Calculated properties

crystal & space group & system & experiment & theory & result \\
\hline
Li$_{3}$MnCrO$_{5}$ & C2/m & - & - & r2SCAN+U & density 4.08 g/cm³; energy above competing phases 14 meV/atom \\
MnS (manganese sulfide) & P6$_{3}$/mmc & - & - & r2SCAN meta-GGA & calculated least direct gap 1.52 eV \\
Hg$_{3}$AsSe$_{4}$I & P31c & - & - & r2SCAN+D4 & formation energy -0.20 eV/atom \\
Ti$_{4}$Ga$_{3}$ & P6/mmm & - & - & the RPA on formation and cohesion (on PBEsol's orbitals) & cohesive energy by the RPA 4.09 eV per atom \\
NaBaAs & Pnma & - & - & r2SCAN+rVV10 & magnetic moment 0.00 μB/atom \\
KBe$_{4}$SbO$_{7}$ & P6$_{3}$mc & compare: mixture & - & DFT-LDA & calculated band gap in LDA 3.66 eV \\
RbCrSe & P4/nmm & - & - & r2SCAN meta-GGA & formation energy -0.72 eV/atom \\
Sc$_{2}$RhSi$_{2}$ & P4/mbm & - & - & r2SCAN, harmonic & lowest optical phonon at Γ (negative if imaginary) by r2SCAN 85 cm⁻¹; highest phonon at Γ without the LO shift by r2SCAN 432 cm⁻¹; lowest phonon among the waves that double the cell (negative if imaginary) by r2SCAN 85 cm⁻¹; most imaginary phonon (negative, or 0 if there is none) by r2SCAN 0 cm⁻¹; top of the phonon spectrum by r2SCAN 442 cm⁻¹; mean phonon frequency by r2SCAN 239 cm⁻¹ \\
Li$_{2}$AlB & F$\bar{4}$3m & - & - & DFT (PBE) & magnetic moment 0.00 μB/atom \\
Mg(N$_{3}$)$_{2}$ (magnesium azide) & P2/m & - & - & DD-RSH-CAM & calculated band gap 5.85 eV \\
KPbF$_{3}$ & Cmcm & - & - & r2SCAN+rVV10 & formation energy -2.69 eV/atom \\
Ba$_{3}$MnPdO$_{5}$ & C2/c & - & - & HSE06 hybrid DFT & calculated band gap 1.26 eV \\
CsFeF$_{3}$ & Imm2 & - & CsFeF3 (P63/mmc): volume 16.31 Å³/atom (diffraction) & DFT (PBE) & volume 19.1 Å³/atom \\
KReO$_{4}$ (potassium perrhenate) & I4$_{1}$/a & - & - & DFT (PBE) & shear modulus 10 GPa; Young's modulus 25 GPa \\
W$_{3}$ReB$_{4}$ & Pmm2 & - & - & r2SCAN meta-GGA & formation energy -0.29 eV/atom \\
LiSc$_{4}$Sn$_{3}$ & P$\bar{3}$1m & - & - & DFT (PBE) & formation energy -0.59 eV/atom \\
Li$_{5}$Fe$_{3}$Si$_{2}$O$_{10}$ & P$\bar{1}$ & - & - & r2SCAN+U & volume 8.3 Å³/atom \\
NaCo2O4 & Fd-3m & - & - & r2SCAN meta-GGA & density 4.87 g/cm³; energy above competing phases 118 meV/atom; cohesive energy 4.47 eV/atom; states at Fermi level 0.64 per eV per atom \\
dolomite calcium magnesium carbonate & - & - & volume 10.67 Å³/atom (297 K, diffraction) & r2SCAN meta-GGA & volume 10.6 Å³/atom \\
BaTe$_{3}$ (barium tritelluride) & P6$_{3}$/mmc & - & - & DFT (PBE) & volume 34.0 Å³/atom \\
CrHf2CN2 & P-3m1 & - & - & r2SCAN meta-GGA & formation energy -1.27 eV/atom \\
La$_{2}$Mg$_{2}$S$_{5}$ & Cmc2$_{1}$ & - & - & DFT (PBE) & volume 22.0 Å³/atom \\
SnS (tin monosulfide) & Ama2 & - & SnS (alpha-SnS, orthorhombic Pnma): smallest direct gap 1.3 eV (single crystal, 300 K, spectroscopic ellipsometry) & HSE06 hybrid DFT & calculated least direct gap 1.35 eV \\
LiNiO2 & C2/m & - & - & r2SCAN+U & largest atomic moment 0.98 μB; magnetisation 0.00 T; lead of parallel spins over the best other order -7 meV per magnetic atom \\
Li$_{2}$BeTeBr$_{2}$ & R3m & - & - & r2SCAN meta-GGA & magnetic moment 0.00 μB/atom \\
YSeF (yttrium fluoroselenide) & I4/m & - & - & r2SCAN meta-GGA & formation energy -3.12 eV/atom \\
La$_{2}$Y$_{4}$O$_{9}$ & C2/m & - & - & r2SCAN meta-GGA & volume 14.8 Å³/atom \\
MgBe$_{2}$P$_{2}$ & P$\bar{3}$m1 & - & - & r2SCAN meta-GGA & bulk modulus 94 GPa \\
K$_{2}$TlTaS$_{4}$ & Ama2 & - & - & r2SCAN+rVV10 & formation energy -1.23 eV/atom \\
Rb$_{2}$NiFeCl$_{6}$ & P4/mmm & - & - & r2SCAN+U+rVV10 fit to orders, Monte Carlo & Néel temperature by the fit to orders 258 K \\
ErMo$_{2}$Si$_{2}$C & P4/mmm & - & - & r2SCAN meta-GGA & volume 15.4 Å³/atom \\
Li$_{7}$GdAg$_{2}$ & C2/m & - & - & r2SCAN meta-GGA & formation energy -0.06 eV/atom \\